With PBEsol, we obtain for Cd₂SnO₄ (cadmium orthostannate) in Pbam, orthorhombic a lattice constant a of 5.589 Å, a lattice constant b of 9.953 Å, a lattice constant c of 3.207 Å, a density of 7.586 g/cm³, a mean distance to the nearest neighbour of 2.136 Å and a shortest distance between two atoms of 2.063 Å. As measured, Cd2SnO4 (Pbam) has a = 5.546, b = 9.888, c = 3.193 Å (diffraction, on the paper's own axes).
Calculations on the (110) surface of LiBO2 in I-42d (8.9 Å film) with PBEsol+D3 yield an ionization energy of 6.39 eV.